Calculated properties

With the Hubbard-I limit (on PBEsol, with multiplets scaled as the lanthanides' are), we obtain for U4CN3 in No. 221 a f ion's valence in the Hubbard-I limit of 4 and an energy to bring an electron from the filled bands into the f shell, in the Hubbard-I limit of 0.9 eV. Calculations on Th3U2Pd2Pt13 in P4/mmm with the Hubbard-I limit (on PBEsol, with multiplets scaled as the lanthanides' are) yield a f ion's valence in the Hubbard-I limit of 4 and an energy to bring an electron from the filled bands into the f shell, in the Hubbard-I limit of 0.3 eV. Calculations on LaEu2Pd4As4 in No. 47 with the Hubbard-I limit (on PBEsol, with multiplets scaled to measurement) yield a f ion's valence in the Hubbard-I limit of 2. Calculations on U3NiRu2Al3 in No. 189 with the Hubbard-I limit (on PBEsol, with multiplets scaled as the lanthanides' are) yield a f ion's valence in the Hubbard-I limit of 4 and an energy to bring an electron from the filled bands into the f shell, in the Hubbard-I limit of 0.7 eV.